Calculated properties

| formula | space group | system | functional | remark | result | measured |
|---|---|---|---|---|---|---|
| trigonal La$_5$YO$_9$ | No. 156 | (0001) biaxial strain, ε = -1.2% | PBE | - | E$_{strained}$ − E$_{unstrained}$ 3.477 meV atom⁻¹; average in-plane stress (tensile positive) -2.830 GPa | - |
| alpha-germanium | - | - | r2SCAN+rVV10 | - | volume per atom 22.6 A^3/atom | volume = 22.64 Å³/atom (298 K, diffraction) |
| CuAu-I ordered InGaAs2 | P-4m2 | +1.5% biaxial strain in the (001) plane | PET-MAD-S 1.6 (machine-learned potential) | without LO-TO splitting | maximum zone-center phonon frequency (no LO-TO splitting) 235 1/cm | - |
| Cs2Se3 | Cmc21 | - | LDA | - | volume per atom 33.2 A^3/atom | volume = 37.86 Å³/atom (diffraction) |
| Ga$_2$SeS | - | two-dimensional crystal | PBE | - | conduction band minimum below the vacuum level 3.71 eV | - |
| Al2CTe | R3m | +3% shear strain between [1-100] and [0001] | PET-OMat-S (machine-learned potential) | without LO-TO splitting | maximum zone-center phonon frequency (no LO-TO splitting) 676 1/cm | - |
| hexagonal manganese telluride | No. 194 | (11-20) plane strained biaxially by +1.5%, remaining dimensions unchanged | LDA | - | average electron speed at the Fermi level 3.063 10⁵ m/s; largest on-site spin moment 4.259 Bohr magnetons; E$_{strained}$ − E$_{unstrained}$ 3.171 meV atom⁻¹; average in-plane stress (tensile positive) 1.744 GPa | MnTe (P63/mmc): ordered moment = 4.62 μB (for Mn, at 2 K, by neutron diffraction, on a single crystal) |
| Zr$_2$Se$_3$Te | - | two-dimensional crystal | PBE | doubtful | electron effective mass m* 0.76 m_e | - |